{"compound": "TiSi2O6", "space_group": "C2", "method": "SevenNet-l3i5 (machine-learned potential)", "formation energy [eV/atom]": -2.86}
{"compound": "In4NPAs2", "space_group": "Pm, No. 6", "method": "PBEsol+D3", "volume [Å³/atom]": 23.8}
{"compound": "CuAu-I ordered InGaAs2", "space_group": "P-4m2, No. 115", "system": "at 1.5 gigapascals", "method": "hybrid DFT (HSE06)", "computed smallest direct gap [eV]": 0.866, "expt.": "Ga0.5In0.5As (alloy, F-43m): band gap = 0.72 eV (polycrystal, 300 K, direct, n = 5e16 to 2.5e18 cm-3, photoconductivity)"}
{"compound": "potassium orthostannate", "space_group": "P-1, No. 2", "method": "MACE-MPA-0 (machine-learned potential)", "volume [Å³/atom]": 21.2, "expt.": "volume = 19.83 Å³/atom (diffraction)"}
{"compound": "ZnHgSSe", "space_group": "R3m, No. 160", "method": "MACE-MPA-0 (machine-learned potential)", "formation energy [eV/atom]": -0.45}
{"compound": "greenockite (cadmium monosulfide)", "system": "(0001) in-plane biaxial strain of -0.8%", "method": "DFT (PBE)", "volume [Å³/atom]": 25.9, "expt.": "unstrained CdS (P63mc): volume = 25.12 Å³/atom (diffraction)"}
{"compound": "TaMoSe4", "space_group": "P-6m2, No. 187", "method": "DFT (PBE)", "remark": "doubtful: it includes the strain energy of another functional's geometry", "formation energy [eV/atom]": -0.71}
{"compound": "FeRu", "space_group": "P4/nmm, No. 129", "system": "(001) in-plane biaxial strain of +3%, no out-of-plane cell relaxation", "method": "MACE-MPA-0 (machine-learned potential)", "energy relative to the unstrained cell [meV/atom]": 30.66, "mean in-plane stress, positive in tension [GPa]": 12.02}
{"compound": "ScInGa2O6", "space_group": "R3, No. 146", "system": "shear strain of +3% between the [1-100] and [11-20] directions", "method": "DFT (PBE)", "electron effective mass [m_e]": 0.29}
{"compound": "TaNbN2", "space_group": "Cm, No. 8", "system": "uniaxially strained by +2.4% along [001]", "method": "DFT (LDA)", "volume [Å³/atom]": 11.2}
{"compound": "Y2ZrO5", "space_group": "Pnma, No. 62", "system": "uniaxially strained by +2% along [001]", "method": "DFT (PBEsol)", "energy relative to the unstrained cell [meV/atom]": 2.498, "uniaxial stress, positive in tension [GPa]": 3.041}
{"compound": "PtPdSi2", "space_group": "P21/m, No. 11", "system": "(010) in-plane biaxial strain of -3%", "method": "DFT (r2SCAN)", "density of states within about 0.2 eV of the Fermi level [states/eV per atom]": 0.196, "energy relative to the unstrained cell [meV/atom]": 20.86, "mean in-plane stress, positive in tension [GPa]": -7.877}